Computed values

1. PrMgGa (#189): DFT (r2SCAN) crystallographic density D$_x$ 5.28 g cm⁻³, decomposition energy ΔE$_d$ (compound minus competing phases) -54 meV/atom, total density of states (TDOS) at E$_F$ 0.13 per eV per atom
2. sillenite Bi$_{25}$FeO$_{40}$ (100) (#195): r²SCAN+U surface energy γ 0.6 J/m²
3. K$_4$Fe(P$_3$O$_9$)$_2$·4H$_2$O (#2), temperature: 100: Boltzmann equation in r²SCAN+U mean relative phonon linewidth at 100 K (BTE, r2SCAN+U) 3.84 %, relative contribution of phonon coherences to the lattice thermal conductivity at 100 K (BTE, r2SCAN+U) 23.70 %
4. Nd$_2$Pd$_2$Ag (#127): r²SCAN, for the best-conducting or the mean polarisation (remark: above a zero of ε1 at 2.70 eV that is too damped to count) energy ħω_pl of the lowest plasma resonance (highest-conductivity or mean polarisation) 10.73 eV
5. MnTi$_2$S$_6$ (#164), wavelength: 155: hybrid DFT (HSE06) 155 nm refractive index calculated with the HSE06 hybrid functional 1.21, birefringence at 155 nm from the HSE06 band structure 0.512
6. Na2GeSe3 (P21/c): hybrid DFT (HSE06) theoretical smallest direct gap 2.66 eV, crystallographic density D$_x$ 3.59 g cm⁻³, decomposition energy ΔE$_d$ (compound minus competing phases) -6 meV/atom [expt.: band gap 2.6 eV (absorption edge in optical transmission); Na2GeSe3 (monoclinic, second modification): density 3.76 g/cm³ (directly measured)]
7. Cu$_2$ZnSiSe$_2$S$_2$ (#5): r²SCAN+rVV10 heat of formation -0.6 eV per atom
8. SnSi$_2$O$_6$ (#15): r²SCAN, of the electrons alone, at long wavelengths birefringence δ 0.012, refractive index n 1.704